{"formula": "Nb-Ni-Sn compound Nb4NiSn", "sg": "P4/mcc, No. 124", "xc": "BLYP", "E_f [eV atom⁻¹]": 0.06}
{"formula": "tungsten zirconium molybdenum telluride W2ZrMoTe8", "sg": "Pm, No. 6", "xc": "SevenNet-0 (machine-learned potential)", "remark": "doubtful: it includes the strain energy of another functional's geometry", "E_f [eV atom⁻¹]": -0.32}
{"formula": "BiSb3Te6", "sg": "Pm, No. 6", "case": "atomically thin sheet, 1 layer", "xc": "PBE+D3(BJ)", "E_f [eV atom⁻¹]": -0.05}
{"formula": "Cd2SeTe", "sg": "R3m, No. 160", "xc": "MACE-MPA-0 (machine-learned potential)", "E_f [eV atom⁻¹]": -0.55}
{"formula": "barium calcium platinum oxide BaCaPt3O8", "sg": "R3m, No. 160", "xc": "LDA", "E_f [eV atom⁻¹]": -1.64}
{"formula": "Li4Mg4AsP3", "sg": "P-43m, No. 215", "xc": "PBEsol+D3(BJ)", "remark": "doubtful: it includes the strain energy of another functional's geometry", "E_f [eV atom⁻¹]": -0.77}
{"formula": "InGaAl2P3As", "sg": "Ima2, No. 46", "xc": "PBEsol", "remark": "doubtful: it includes the strain energy of another functional's geometry", "E_f [eV atom⁻¹]": -0.39}
{"formula": "Y4PN3", "sg": "Pm-3m", "xc": "PET-OMat-S (machine-learned potential)", "E_f [eV atom⁻¹]": -1.47}
{"formula": "tantalum tungsten carbide Ta3W3C5", "sg": "Cm, No. 8", "xc": "PBEsol", "E_f [eV atom⁻¹]": -0.31}
{"formula": "magnesium cadmium zinc oxide Mg2CdZn3O6", "sg": "R3, No. 146", "xc": "vdW-DF2", "E_f [eV atom⁻¹]": -2.14}
{"formula": "NiAs-type nickel antimonide", "xc": "PET-OMat-S (machine-learned potential)", "E_f [eV atom⁻¹]": -0.26, "experiment": "formation enthalpy -20 kcal/mol (298 K)"}
{"formula": "cobalt nickel oxide CoNiO3", "sg": "R3c, No. 161", "xc": "PBE", "E_f [eV atom⁻¹]": -0.91}
{"formula": "indium gallium nitride InGaN2", "sg": "Cm, No. 8", "xc": "PET-OMat-S (machine-learned potential)", "E_f [eV atom⁻¹]": -0.19}
{"formula": "In4Se3S", "sg": "Pm, No. 6", "xc": "MACE-MPA-0+D3(BJ) (machine-learned potential)", "E_f [eV atom⁻¹]": -0.52}
{"formula": "hexagonal BaVS3", "sg": "P63/mmc", "xc": "SevenNet-0 (machine-learned potential)", "E_f [eV atom⁻¹]": -1.38}
{"formula": "MoSeTe", "sg": "Pm, No. 6", "case": "atomically thin sheet, 1 layer", "xc": "LDA", "remark": "doubtful: it includes the strain energy of another functional's geometry", "E_f [eV atom⁻¹]": -0.35}
{"formula": "Hg7S2Te5", "sg": "Cm, No. 8", "xc": "MACE-MPA-0+D3(BJ) (machine-learned potential)", "E_f [eV atom⁻¹]": -0.11}
{"formula": "Bh CoPt", "sg": "P-6m2, No. 187", "xc": "MACE-MPA-0 (machine-learned potential)", "E_f [eV atom⁻¹]": -0.04, "experiment": "CoPt (P4/mmm): formation enthalpy -25 kJ/mol (thermochemical compilation)"}
{"formula": "TiGeSi", "sg": "C2/c", "xc": "r2SCAN", "E_f [eV atom⁻¹]": -0.44}
{"formula": "Li-Zn compound LiZn", "sg": "Pm-3m, No. 221", "xc": "SevenNet-l3i5 (machine-learned potential)", "E_f [eV atom⁻¹]": -0.16}
{"formula": "titanium vanadium germanide TiVGe2", "sg": "Imm2, No. 44", "xc": "PBEsol", "E_f [eV atom⁻¹]": -0.36}
{"formula": "TaW2ZrS8", "sg": "Pmm2", "xc": "PBE+D3(BJ)", "E_f [eV atom⁻¹]": -1.07}
{"formula": "SiGe3O8", "sg": "C2, No. 5", "xc": "revPBE+D3(BJ)", "remark": "doubtful: it includes the strain energy of another functional's geometry", "E_f [eV atom⁻¹]": -1.84}
{"formula": "β-Ga2Se3", "sg": "Cc", "xc": "PBE", "E_f [eV atom⁻¹]": -0.59, "experiment": "Ga2Se3 (cubic, F-43m): formation enthalpy -408.8 kJ/mol (298 K)"}